First-principles data

Compound, Symmetry, Case, observed, Functional, Result
SnHgAg₂S₂Se₂, #5, "As_S, 1 out of 8", -, r²SCAN, lattice constant a 13.53 Å; lattice constant b 5.878 Å; lattice constant c 5.889 Å; mean distance from the doped site to its 4 nearest neighbours 2.551 Å; change in volume per atom 0.425 %
Ge3Si7, I-4m2, -, -, r²SCAN, lattice constant a 3.894 Å; lattice constant c 27.55 Å
Mg₂C₃, #12, -, "a = 4.831, b = 4.7 Å (synchrotron powder X-ray diffraction, on the paper's own axes)", r²SCAN, lattice constant a 4.773 Å; lattice constant b 4.678 Å; lattice constant c 5.011 Å
Cu₃MgCa₂As₄, #115, "Ni_Cu (4-fold site), 1 out of 12", -, r²SCAN, lattice constant a 4.220 Å; lattice constant c 10.40 Å; mean distance from the doped site to its 4 nearest neighbours 2.576 Å; change in volume per atom -0.786 %
A15 SnTa₃, -, "Cd_Ta, 1 out of 24", -, r²SCAN, lattice constant a 5.301 Å; mean distance from the doped site to its 14 nearest neighbours 3.132 Å; change in volume per atom 0.477 %
GeGaSbSe, P3m1, -, -, HSE06+D3, lattice constant a 3.962 Å; lattice constant c 8.454 Å; density 4.956 g/cm³; mean distance to the nearest neighbour 2.500 Å; mean spacing of the layers 8.454 Å
La2Ir4ZnGe3, P-4m2, -, -, r²SCAN, lattice constant a 4.243 Å; lattice constant c 10.34 Å
beta-HgS, #216, "Si_Hg, 1 out of 27", -, r²SCAN, lattice constant a 5.933 Å; mean distance from the doped site to its 4 nearest neighbours 2.174 Å; change in volume per atom 0.168 %